{"formula": "Li6TiSi", "sg": "Pmmn", "xc": "r2SCAN meta-GGA", "V/N [Å3/atom]": 19.4}
{"formula": "MnCrOF2", "sg": "P21", "xc": "r2SCAN+U", "largest atomic magnetic moment [Bohr magnetons]": 4.23, "magnetisation μ0M [T]": 0.00, "energetic preference for ferromagnetism over the lowest-lying alternative ordering [meV per magnetic atom]": -91}
{"formula": "copper zinc oxide (Cu3Zn2O5)", "sg": "P-1", "xc": "r2SCAN meta-GGA", "magnetic moment per atom [μB per atom]": 0.00}
{"formula": "vanadium chromium cobalt silicide (VCrCo2Si2)", "sg": "P21/m", "xc": "DFT (PBEsol)", "bulk modulus [GPa]": 216}
{"formula": "MoSiO4", "sg": "C2/m", "xc": "HSE06 hybrid DFT", "V/N [Å3/atom]": 9.2}
{"formula": "copper molybdenum oxide (Cu4MoO5)", "sg": "I4", "xc": "r2SCAN meta-GGA", "magnetic moment per atom [μB per atom]": 0.00}
{"formula": "copper vanadium oxide (CuV8O20)", "sg": "Amm2", "case": "(001)-oriented surface", "xc": "r2SCAN meta-GGA", "γ_surf [J/m²]": 0.13}
{"formula": "lanthanum silver oxide (La2AgO4)", "sg": "I4/mmm", "case": "(103)-oriented surface", "xc": "r2SCAN meta-GGA", "γ_surf [J/m²]": 0.86}
{"formula": "CoO(OH)", "sg": "R3m", "case": "NM calculation", "xc": "r2SCAN+U", "formation enthalpy [eV/atom]": -1.19}
{"formula": "Mo2Be17 intermetallic", "sg": "P63/mmc", "xc": "r2SCAN meta-GGA", "formation enthalpy [eV/atom]": -0.14}
{"formula": "strontium nickel iridium oxide (Sr2NiIrO6)", "sg": "C2/m", "xc": "r2SCAN+U", "G [GPa]": 42, "E [GPa]": 114}
{"formula": "FePt intermetallic", "sg": "Imma", "xc": "r2SCAN meta-GGA", "G [GPa]": 84, "E [GPa]": 223, "observed": "FePt (P4/mmm): shear modulus 90.5 GPa (293 K, electromagnetic acoustic resonance), Young's modulus 237.2 GPa (293 K, electromagnetic acoustic resonance)"}
{"formula": "barium nickel oxide (Ba6Ni5O15)", "sg": "R32", "xc": "r2SCAN+U", "G [GPa]": 51, "E [GPa]": 133}
{"formula": "Fe2GeO5", "sg": "Ima2", "xc": "HSE06 hybrid DFT", "theoretical smallest direct gap [eV]": 4.08, "crystallographic density Dx [g/cm^3]": 3.50, "energy relative to competing phases [meV/atom]": 75}
{"formula": "aluminum silicide (AlSi)", "sg": "F-43m", "xc": "r2SCAN meta-GGA", "crystallographic density Dx [g/cm^3]": 1.96, "energy relative to competing phases [meV/atom]": 451, "cohesive energy [eV/atom]": 3.68, "density of states at the Fermi level [per eV per atom]": 0.66}
{"formula": "SrGa2GeN4", "sg": "Cc", "xc": "r2SCAN meta-GGA", "formation enthalpy [eV/atom]": -0.64}